Computed values

compound; symmetry; case; theory; remark; result; measured
Sr4GeN4; P21/c, monoclinic; -; HSE06; -; calculated band gap 1.8 eV; -
Mg2La3 (001) surface; I4/mmm, tetragonal; -; RPBE; relaxed again to a volume 8% larger than its try's; adsorption energy of H by RPBE -0.53 eV; -
VTa7Ag4F48; P1, triclinic; -; r²SCAN+D4; the magnetic order is undecided; "largest atomic moment 0.62 μB; magnetisation 0.05 T"; -
HfMg2O4; C2/m, monoclinic; -; r2SCAN; -; formation energy -3.2 eV per atom; -
Ti4O5; I4/m, tetragonal; -; PBEsol; -; volume 10 Å³ per atom; -
Al2BeSiN4; Pc, monoclinic; neutral missing silicon atom; r2SCAN; -; change of the net moment by a vacancy 0.00 μB; -
YInTe3; Cmc21; -; rev-vdW-DF2; -; formation energy -0.8 eV per atom; -
MoHf2Si2 (301) surface; P4/mbm, tetragonal; -; r2SCAN; -; work function 4.2 eV; -
K2MgWO2(PO4)2; P1; -; r2SCAN; -; volume 14 Å³ per atom; volume = 14.05 Å³/atom (293 K, diffraction)
ZnPbSb2; I-42d; -; r²SCAN+rVV10; -; magnetic moment 0.0 μB per atom; -
zircon-type CrTmO4; -; -; r2SCAN; -; formation energy -2.9 eV per atom; -
IrFe7; Im-3m, cubic; double counting: fixed, kelvin: 600; r²SCAN+DMFT at 600 K with a fixed double counting; -; magnetic ions' share of the states at the poorer edge of the gap by DMFT, taken as 0 if there is no gap or a wide band sets it 0.00 %; -